{"compound": "K2La2PaSe6", "space_group": "C2/m", "method": "HSE", "theoretical E_gap [eV]": 2.17}
{"compound": "K₄GeO₄", "space_group": "P2₁/c, #14", "method": "HSE", "theoretical E_gap [eV]": 4.53}
{"compound": "Sr₂ZnIn₂", "space_group": "C2/m, #12", "method": "r²SCAN", "theoretical E_gap [eV]": 0.00}
{"compound": "Cu3NpCl8", "space_group": "P-1", "method": "HSE", "theoretical E_gap [eV]": 0.11}
{"compound": "PbTm₂Se₄", "space_group": "Pnma, #62", "method": "r2SCAN+rVV10", "remark": "4f levels left out", "theoretical E_gap [eV]": 2.23}
{"compound": "Ca₃As₂", "space_group": "R3̄c, #167", "method": "HSE", "theoretical E_gap [eV]": 1.89}
{"compound": "HfV₂MoO₆", "space_group": "R3, #146", "method": "HSE", "theoretical E_gap [eV]": 1.95}
{"compound": "Au₅Sn₇", "space_group": "C2/m, #12", "method": "r²SCAN", "theoretical E_gap [eV]": 0.00}
{"compound": "CuC₃N₃H₄Cl", "space_group": "P1̄, #2", "method": "r2SCAN+rVV10", "theoretical E_gap [eV]": 2.39}
{"compound": "Cr3Fe2N", "space_group": "P41212", "method": "HSE", "theoretical E_gap [eV]": 0.00}
{"compound": "Eu₄CmS₅", "space_group": "I4/mmm, #139", "method": "r²SCAN", "theoretical E_gap [eV]": 0.00}
{"compound": "CsI₂Br", "space_group": "Pnma, #62", "method": "HSE", "theoretical E_gap [eV]": 2.82}
{"compound": "YPSe", "space_group": "P2₁/m, #11", "method": "HSE", "theoretical E_gap [eV]": 0.00}
{"compound": "BPS₄", "space_group": "P222, #16", "lab value": "BPS4 (alloy, Ibam): band gap = 3.3 eV (UV-vis-NIR spectroscopy)", "method": "HSE", "theoretical E_gap [eV]": 3.41}
{"compound": "Ba₂Ca(HPO₄)₂(H₂PO₄)₂", "space_group": "P2₁/c, #14", "method": "r²SCAN", "theoretical E_gap [eV]": 6.30}
{"compound": "Cs₄PbO₄", "space_group": "P2₁/c, #14", "method": "HSE", "theoretical E_gap [eV]": 3.27}